Crystal & Symmetry & Case & measured & Functional & Remark & Result \\
\hline
SnMnCu$_2$(1 0 0) surface & Ama2, #40 & film 6.4 angstroms in thickness & - & GGA-PBEsol & not the ground state & average nearest-neighbor distance ⟨d$_{NN}$⟩ 2.621 Å; film thickness measured between the outermost atomic centers 4.725 Å; shortest interatomic contact 2.562 Å \\
SnGe3 & P1 & neutral Ge-on-Sn antisite (next to 3 Ge and 1 Sn), 24-atom cell, Sn-rich & - & r²SCAN & - & energy of formation -0.25 eV \\
Bi$_2$Na$_2$Se$_3$S & Imm2, #44 & - & - & SevenNet-l3i5 (machine-learned potential) & doubtful: the cell and its end members may not have kept one structure & energy relative to the composition-weighted average of NaBiS$_2$ and NaBiSe$_2$ in their I41/amd forms 6.983 meV/atom \\
Rb$_2$SbCl$_6$ & - & slab cut parallel to the (111) plane, about 12 Å thick, with cesium in place of the outermost rubidium & - & GGA-PBEsol & - & work function φ 5.06 eV \\
AlCu$_2$Ag$_2$ & R3m, #160 & - & - & MACE-MPA-0 (machine-learned potential) & - & heat of formation 0.03 eV/atom \\
Si$_3$C$_2$ & R-3m, #166 & neutral F interstitial, 40-atom cell, Si-rich growth conditions & - & SevenNet-l3i5 (machine-learned potential) & - & energy of formation 0.54 eV \\
platinum & - & - & - & r²SCAN & doubtful & mean density of states in a window of roughly ±0.4 eV centred on E$_F$ 1.463 states/eV per atom \\
Ti$_2$WNbO$_8$ & Immm, #71 & - & - & GGA-PBE & doubtful: the average over energy may be far from the value at the Fermi level itself, and can even change the other way & mean density of states in a window of roughly ±0.4 eV centred on E$_F$ 0.497 states/eV per atom \\
SnSiGe2 & P-4m2 & - & - & HSEsol & - & calculated maximum gap around the Fermi energy 0.536 eV; calculated highest occupied to lowest unoccupied eigenvalue gap 0.536 eV \\
dhcp Al & P63/mmc & neutral H interstitial, 48-atom cell, from the pure elements & - & r²SCAN & - & energy of formation 0.80 eV \\
Ir4ZnAlB4 & C2/m & - & - & PET-OMat-S (machine-learned potential) & doubtful: it relaxed to a cell whose proportions differ from the given one's by over 8% & volume per atom 11.3 Å^3/atom \\
wurtzite cadmium telluride(11-20) surface & P6$_3$mc, #186 & film 7.0 angstroms in thickness & - & GGA-PBE & - & surface formation energy 0.19 J/m^2 \\
Ta$_2$CSe & P-6m2, #187 & - & - & SevenNet-0 (machine-learned potential) & - & heat of formation -0.48 eV/atom \\
Ge3Si5 & Pmm2 & neutral Ge vacancy (site 3 of 3), 32-atom cell, Ge-rich & - & MACE-MPA-0 (machine-learned potential) & - & energy of formation 2.58 eV \\
fct PtCo & - & - & ordered moment 1.7 μB (for Co, on a powder) & GGA-PBE & - & mean density of states in a window of roughly ±0.2 eV centred on E$_F$ 1.097 states/eV per atom; mean Fermi velocity ⟨v$_F$⟩ 3.927 10⁵ m/s; spin polarization ratio near the Fermi energy -64.29 %; largest local magnetic moment (spin contribution) 1.850 Bohr magnetons \\
La2TaSbO8 & Cm & - & - & SevenNet-0 (machine-learned potential) & - & K$_0$ 122 GPa \\
Ni$_2$RbCsCl$_6$ & P-6m2, #187 & - & - & r²SCAN & - & largest local magnetic moment (spin contribution) 1.599 Bohr magnetons; energy relative to the composition-weighted average of CsNiCl$_3$ and RbNiCl$_3$ in their P63/mmc forms 2.431 meV/atom \\
MoW(0 1 0) surface & Imma, #74 & film 8.9 angstroms in thickness & - & GGA-PBEsol & - & average nearest-neighbor distance ⟨d$_{NN}$⟩ 2.663 Å; film thickness measured between the outermost atomic centers 6.549 Å; shortest interatomic contact 2.656 Å \\
rutile titanium dioxide & P4$_2$/mnm, #136 & - & band gap 3.1 eV (rutile, nominal reported gap) & PBE0 & - & calculated band gap E$_g$ 4.14 eV \\
CdMgCa$_2$F$_8$ & Pmm2, #25 & - & - & GGA-PBE & - & calculated band gap E$_g$ 4.82 eV \\
GeBiSbTe4 & P21/m & sheet, 1 layer & - & DFT-LDA & - & conduction band minimum below the vacuum level 4.33 eV \\
Sn$_3$PbO$_8$ & Cmmm, #65 & neutral Sn monovacancy (site 1 of 2), relative to the pure elements, supercell of 24 atoms & - & vdW-DF-cx & - & energy of formation 11.57 eV \\
Co$_2$Fe(0001) surface & P-3m1, #164 & film 6.2 angstroms in thickness & - & GGA-PBE & - & mean density of states in a window of roughly ±0.2 eV centred on E$_F$ 1.125 states/eV per atom; spin polarization ratio near the Fermi energy -71.28 %; largest local magnetic moment (spin contribution) 2.557 Bohr magnetons \\
AuCuIn8 & C222 & (010) surface, 11.9 Å film & - & GGA-PBEsol & doubtful & mean density of states in a window of roughly ±0.2 eV centred on E$_F$ 0.483 states/eV per atom \\